- hexagonal CdS: r2SCAN+D4 lowest optical phonon at the zone centre (negative if imaginary) 41.20 cm⁻¹, mean electronic relative permittivity 5.393, long-wavelength refractive index (mean over directions) 2.322; vs observed: electronic permittivity = 5.26, refractive index = 2.5 (visible spectrum)
- TaBiPb2O6 in #25: rVV10 mean electron effective mass 0.53 m_e
- ordered AlSe0.75S0.25 in #156: MACE-MPA-0+D3(BJ) (machine-learned potential) (remark: without LO-TO splitting) highest zone-center phonon frequency 434 cm-1
- WN2 in #227, +4.5% uniaxial strain along [001], other dimensions held: PBE (remark: doubtful) hole mass (harmonic mean over directions) 0.208 m_e
- beta-TaNO in #14, -1.5% biaxial strain in the (001) plane: PBE hole mass (harmonic mean over directions) 1.282 m_e, energy relative to the unstrained cell 8.493 meV/atom, mean in-plane stress, positive in tension -8.248 GPa
- ordered Nb0.25Ta0.75Si in #47: r2SCAN lattice constant a 3.556 Å, lattice constant b 3.724 Å, lattice constant c 9.479 Å, density 9.898 g/cm³, mean distance to the nearest neighbour 2.586 Å, shortest distance from Ta to its first shell of neighbours 2.574 Å
- fluorite-type SiO2: PBEsol calculated smallest direct gap 1.893 eV; vs observed: SiO2 (P42/mnm): optical gap = 8.75 eV (single crystal, 290 K, optical absorption threshold)
- Nb3TaCP3 in #160: PBE density of states within about 0.2 eV of the Fermi level 0.546 states/eV per atom
- L10 TiGa in P4/mmm, -1.2% biaxial strain in the (001) plane: PBEsol (remark: doubtful) mean in-plane stress, positive in tension -2.493 GPa
- cubic AlF3: PBEsol calculated smallest direct gap 8.511 eV; vs observed: AlF3 (R-3c): band gap = 11.0 eV (approximate value)
- TaTi2CrC4 in #65, -1% uniaxial strain along [001]: PBE volume 10.0 Å³/atom
- Pt6Co5Fe in #65, +1.5% biaxial strain in the (001) plane: PBE lattice constant a 5.480 Å, lattice constant b 22.75 Å, lattice constant c 2.670 Å, density 15.18 g/cm³, mean distance to the nearest neighbour 2.670 Å, shortest distance from Pt to its first shell of neighbours 2.670 Å